Computed values

crystal; symmetry; system; method; result; experiment
ordered Ga0.6Al0.4P0.8As0.2; Cm; uniaxial strain ε = +1% along [001]; DFT (LDA); hole effective mass (harmonic mean over directions) 0.237 m_e; -
Cr2Mn3B2; C2/c; -; DFT-PBE; formation energy -0.27 eV/atom; -
SnTe; -; sheet; DFT-HSE06; IP 4.96 eV; -
PtNi4; R-3m; +2% biaxial strain in the (0001) plane; DFT-PBE; cell volume per atom 12.5 Å³/atom; -
B2 ScRu; -; -; DFT-PBEsol; cell volume per atom 15.9 Å³/atom; volume = 16.43 Å³/atom (diffraction)
ordered Cd0.8Hg0.2Te; I-4; +2% (001) biaxial strain, out-of-plane dimension fixed; DFT-PBEsol; "mean nearest-neighbour (NN) spacing 2.848 Å; shortest bond length from Cd to its first coordination sphere 2.847 Å; longest Cd–X distance (X = first-shell neighbor) 2.848 Å"; -
ordered Cd0.25Zn0.75O; R3m; +0.75% (0001) biaxial strain; DFT-PBEsol; "strain energy per atom 0.779 meV/atom; mean in-plane stress σ_∥ (positive = tensile) 1.456 GPa"; -
LaYAl2S6; R32; +1.2% (0001) biaxial strain; DFT-PBEsol; cell volume per atom 19.7 Å³/atom; -
NiSi; Pmmn; -; DFT (LDA); "density of states within about 0.2 eV of the Fermi energy 0.269 states/eV per atom; average v_F 5.938 10⁵ m/s"; -
antiperovskite Sc3AlC; Pm-3m; -; DFT (LDA); incompressibility 112 GPa; -
ordered NaTa0.5Nb0.5O3; P4/mmm; -; DFT-r2SCAN; cell volume per atom 12.5 Å³/atom; -
Al2Se3; R3; -; PBEsol+D3(BJ); cell volume per atom 23.3 Å³/atom; Al2Se3 (Cc): volume = 24.63 Å³/atom (diffraction)